Simulation summary

With PBE+D3(BJ), we obtain for NbW2MoS8 [P-6m2] an atomic volume of 18 Å³/atom.
Calculations on lanthanum cobaltite (LaCoO3) [Imma, #74] (FM) with DFT-PBEsol yield an atomic volume of 11 Å³/atom. Measurements on LaCoO3 (Pm-3m) find a volume of 11.15 Å³/atom (diffraction).
Calculations on NbWS3Se [P3m1, #156] with rev-vdW-DF2 yield an atomic volume of 19 Å³/atom.
With MACE-MPA-0 (machine-learned potential), we obtain for CoNi3Ge2Si2 [Pm, #6] an atomic volume of 13 Å³/atom.
With optB86b-vdW, we obtain for CuZn2ScSe4 [I-42m, #121] an atomic volume of 24 Å³/atom.
Calculations on silver tantalate (AgTaO3) [R-3c, #167] with DFT-PBEsol yield an atomic volume of 12 Å³/atom. In experiments on AgTaO3 (R3c), the volume is 12.10 Å³/atom (diffraction).
With PET-OMat-S+D3(BJ) (machine-learned potential), we obtain for ordered Sc0.5In0.25Al0.25N [R-3m, #166] (biaxial ε∥ = +2.4%, (0001) plane) an atomic volume of 11 Å³/atom.
With PET-OMAD-S (machine-learned potential), we obtain for NaLiHgTe2 [P-4m2, #115] an atomic volume of 30 Å³/atom.
With MACE-MPA-0 (machine-learned potential), we obtain for Ba2ZrTiO6 [P4/mmm] (started as P4/mmm) an atomic volume of 14 Å³/atom.
Calculations on FeCo9 [Amm2, #38] (ε_[010] = -1%, uniaxial) with PET-OMat-S (machine-learned potential) yield an atomic volume of 11 Å³/atom.
With revPBE, we obtain for bcc Fe [Im-3m] an atomic volume of 12 Å³/atom. As measured, Fe (Im-3m) has a volume of 11.78 Å³/atom (298 K, diffraction).
Calculations on SnSiO4 [P321] with DFT (LDA) yield an atomic volume of 19 Å³/atom.